At the GGA-PBEsol level, Pb4SSeTe2 in C2/m, No. 12 shows a mass per unit volume of 8.253 g/cm³, an average nearest-neighbor distance ⟨d_NN⟩ of 3.049 angstrom, a lattice parameter a of 14.57 angstrom, a cell length b of 4.400 angstrom, a unit-cell parameter c of 7.619 angstrom and a conventional-cell β of 100.0 °.

At the SevenNet-0 (machine-learned potential) level, CoNiGeSi in Pm, No. 6 shows an E_f of -0.41 eV/atom.

At the GGA-PBE level, tetrataenite (FeNi) (remark: without LO-TO splitting) shows a highest Γ-point phonon frequency of 286 cm-1.

According to r2SCAN+rVV10, cubic CdSe in F-43m, No. 216 has a G_H of 14.20 GPa, an aggregate Young's modulus Y (VRH) of 39.17 GPa, a C11 of 64.41 GPa, a C12 of 49.10 GPa and a C44 of 21.45 GPa. In the lab, CdSe (F-43m) shows a Young's modulus of 53 GPa (film, on GaSb (211)B substrate, nanoindentation). In the lab, CdSe (P63mc) shows a shear modulus of 15.29 GPa (polycrystal, 295 K, from pulse-echo speeds of sound).